{"compound": "Mg3ZnO", "space_group": "Pm-3m, #221", "method": "r²SCAN-L", "density of states within about 0.2 eV of the Fermi energy [states/eV per atom]": 0.218}
{"compound": "Ba2Bi3", "space_group": "Immm, #71", "system": "ε_biax = +2% in the (001) plane, all other strains zero", "method": "r²SCAN+D3(BJ)", "density of states within about 0.2 eV of the Fermi energy [states/eV per atom]": 0.456, "strain energy Es [meV atom⁻¹]": 8.576, "mean in-plane normal stress in the tension-positive convention [GPa]": 1.713}
{"compound": "Zr4WCr", "space_group": "P4/mmm, #123", "system": "fixed Ta4WCr cell", "method": "LAK", "density of states within about 0.2 eV of the Fermi energy [states/eV per atom]": 1.054, "spin polarization P close to the Fermi level [%]": -8.30, "maximum spin magnetic moment on a single atom [Bohr magnetons]": 1.972}
{"compound": "YGaH6", "space_group": "R-3m, #166", "system": "biaxially strained by +2% in the (0001) plane", "method": "HISS", "density of states within about 0.2 eV of the Fermi energy [states/eV per atom]": 0.020, "strain energy Es [meV atom⁻¹]": 3.842, "mean in-plane normal stress in the tension-positive convention [GPa]": 3.489}
{"compound": "Ru3Al5", "space_group": "I4mm, #107", "method": "r²SCAN", "density of states within about 0.2 eV of the Fermi energy [states/eV per atom]": 0.330}
{"compound": "AgAlGe", "space_group": "F-43m", "method": "GGA-PBEsol", "density of states within about 0.2 eV of the Fermi energy [states/eV per atom]": 0.234, "average vF [10⁵ m/s]": 8.348, "C11 [GPa]": 82.86, "C12 [GPa]": 75.50, "C44 [GPa]": -2.24}
{"compound": "rock-salt HfC", "system": "+1.5% uniaxial strain parallel to [110]", "method": "GGA-PBEsol", "density of states within about 0.2 eV of the Fermi energy [states/eV per atom]": 0.145, "ħω_p (directional average) [eV]": 3.550, "orientationally averaged ρλ figure of merit [10⁻¹⁶ Ω m²]": 26.69, "strain energy Es [meV atom⁻¹]": 3.632, "uniaxial stress (tension positive) [GPa]": 6.427}
{"compound": "NbIrCo2", "space_group": "P4/mmm, #123", "system": "ε_biax = +1.6% in the (110) plane, all other strains zero", "method": "r²SCAN", "density of states within about 0.2 eV of the Fermi energy [states/eV per atom]": 0.655, "average vF [10⁵ m/s]": 3.509, "ħω_p (directional average) [eV]": 4.535, "orientationally averaged ρλ figure of merit [10⁻¹⁶ Ω m²]": 11.17, "strain energy Es [meV atom⁻¹]": 13.11, "mean in-plane normal stress in the tension-positive convention [GPa]": 9.818}
{"compound": "MgScInSi", "space_group": "Pmmm, #47", "method": "r²SCAN", "density of states within about 0.2 eV of the Fermi energy [states/eV per atom]": 0.448, "average vF [10⁵ m/s]": 6.247, "ħω_p (directional average) [eV]": 5.915, "orientationally averaged ρλ figure of merit [10⁻¹⁶ Ω m²]": 11.14}
{"compound": "TaMo5", "space_group": "Cmmm, #65", "method": "HSE06", "density of states within about 0.2 eV of the Fermi energy [states/eV per atom]": 0.413}
{"compound": "BaBe2Sb2", "space_group": "I4/mmm, #139", "method": "GGA-PBEsol", "density of states within about 0.2 eV of the Fermi energy [states/eV per atom]": 0.104}
{"compound": "Heusler MnCo2Ge", "system": "at 7.5 GPa", "experimental value": "MnCo2Ge (Fm-3m) at ambient pressure: ordered moment 3.25 μB (for Mn, XMCD)", "method": "HISS", "remark": "doubtful: the run may have ended in a false, metastable or unconverged electronic or spin state", "density of states within about 0.2 eV of the Fermi energy [states/eV per atom]": 0.547, "spin polarization P close to the Fermi level [%]": -49.75, "maximum spin magnetic moment on a single atom [Bohr magnetons]": 3.777}
{"compound": "ZrTiBSe", "space_group": "P-6m2", "method": "GGA-PBEsol", "density of states within about 0.2 eV of the Fermi energy [states/eV per atom]": 0.515, "GH [GPa]": 101.9, "Young's modulus (Voigt–Reuss–Hill average) [GPa]": 248.0, "C11 [GPa]": 250.7, "C12 [GPa]": 83.65, "C13 [GPa]": 91.21}
{"compound": "FeSi2", "space_group": "P4/mmm", "system": "-2.4% biaxial strain in the (001) plane", "method": "rev-vdW-DF2", "density of states within about 0.2 eV of the Fermi energy [states/eV per atom]": 0.377, "average vF [10⁵ m/s]": 2.739, "strain energy Es [meV atom⁻¹]": 17.82, "mean in-plane normal stress in the tension-positive convention [GPa]": -10.02}
{"compound": "TiTaWMo", "space_group": "Cmm2, #35", "method": "AM05", "density of states within about 0.2 eV of the Fermi energy [states/eV per atom]": 1.093, "average vF [10⁵ m/s]": 3.823}
{"compound": "ZrPt2", "space_group": "I4/mmm, #139", "method": "GGA-PBEsol", "density of states within about 0.2 eV of the Fermi energy [states/eV per atom]": 0.606, "average vF [10⁵ m/s]": 3.636, "GH [GPa]": 45.81, "Young's modulus (Voigt–Reuss–Hill average) [GPa]": 128.0, "C11 [GPa]": 231.8, "C12 [GPa]": 221.2}
{"compound": "Zn3Ag", "space_group": "Cmmm, #65", "method": "r²SCAN+D3(BJ)", "density of states within about 0.2 eV of the Fermi energy [states/eV per atom]": 0.228, "average vF [10⁵ m/s]": 11.51}
{"compound": "W4Ni3", "space_group": "P6/mmm", "method": "HSEsol+SOC", "density of states within about 0.2 eV of the Fermi energy [states/eV per atom]": 0.487}
{"compound": "WMoRu4Ir2", "space_group": "Amm2, #38", "method": "GGA-PBEsol", "density of states within about 0.2 eV of the Fermi energy [states/eV per atom]": 0.638, "GH [GPa]": 212.9, "Young's modulus (Voigt–Reuss–Hill average) [GPa]": 531.7, "isotropic Poisson ratio (VRH)": 0.249, "isotropic aggregate VP [km/s]": 6.325, "isotropic aggregate VS [km/s]": 3.658}
{"compound": "WAs2", "space_group": "C2/m, #12", "system": "biaxially strained by +1% in the (001) plane", "method": "MS-B86bl", "density of states within about 0.2 eV of the Fermi energy [states/eV per atom]": 0.387, "strain energy Es [meV atom⁻¹]": 3.090, "mean in-plane normal stress in the tension-positive convention [GPa]": 2.900}
{"compound": "Pt2CuLi", "space_group": "Pmmm", "system": "on the lattice of Pt2CuZn", "method": "r²SCAN+SOC", "density of states within about 0.2 eV of the Fermi energy [states/eV per atom]": 0.754, "average vF [10⁵ m/s]": 3.735}
{"compound": "Ti2PdN", "space_group": "P63/mmc, #194", "method": "MS2", "density of states within about 0.2 eV of the Fermi energy [states/eV per atom]": 0.733}
{"compound": "cubic LuH2", "method": "optB88-vdW", "density of states within about 0.2 eV of the Fermi energy [states/eV per atom]": 0.197, "average vF [10⁵ m/s]": 7.056}
{"compound": "ordered In0.5Al0.5Ge", "space_group": "P4/mmm, #123", "method": "GGA-PBEsol", "remark": "doubtful", "density of states within about 0.2 eV of the Fermi energy [states/eV per atom]": 0.405, "average vF [10⁵ m/s]": 10.33}
{"compound": "ZrVGa", "space_group": "I4/mmm, #139", "system": "fixed ZrVSn cell", "method": "r²SCAN+SOC", "density of states within about 0.2 eV of the Fermi energy [states/eV per atom]": 1.123}
{"compound": "HfZrCN", "space_group": "Pmn21, #31", "method": "LDA", "density of states within about 0.2 eV of the Fermi energy [states/eV per atom]": 0.235}
{"compound": "Zr2TiAg", "space_group": "P42/mmc, #131", "method": "MS-B86bl", "density of states within about 0.2 eV of the Fermi energy [states/eV per atom]": 1.266}
{"compound": "Ba2MgAu", "space_group": "P4/mmm, #123", "method": "AM05", "density of states within about 0.2 eV of the Fermi energy [states/eV per atom]": 0.977, "average vF [10⁵ m/s]": 4.100}
{"compound": "TiMo5Sb2", "space_group": "P-4m2, #115", "system": "fixed TiV5Sb2 cell", "method": "SG4", "density of states within about 0.2 eV of the Fermi energy [states/eV per atom]": 0.495}
{"compound": "In4Sb2S3", "space_group": "P-3m1", "method": "LDA", "density of states within about 0.2 eV of the Fermi energy [states/eV per atom]": 0.383}
{"compound": "Pd", "space_group": "Fm-3m", "system": "+1.6% biaxial strain in the (110) plane, other dimensions held", "experimental value": "unstrained Pd (Fm-3m): plasma energy 6.5 eV (crystalline, Drude fit)", "method": "r²SCAN", "density of states within about 0.2 eV of the Fermi energy [states/eV per atom]": 2.238, "average vF [10⁵ m/s]": 2.801, "ħω_p (directional average) [eV]": 7.083, "orientationally averaged ρλ figure of merit [10⁻¹⁶ Ω m²]": 4.591, "strain energy Es [meV atom⁻¹]": 9.145, "mean in-plane normal stress in the tension-positive convention [GPa]": 5.777}
{"compound": "Ta2CrMn2Co", "space_group": "C2/m", "method": "r²SCAN", "density of states within about 0.2 eV of the Fermi energy [states/eV per atom]": 1.203}